Computed values

At the SCAN level, NiAs-type PdTe shows an atomic volume of 21.1 Å3/atom. When it is measured, the volume is 21.17 Å³/atom (diffraction).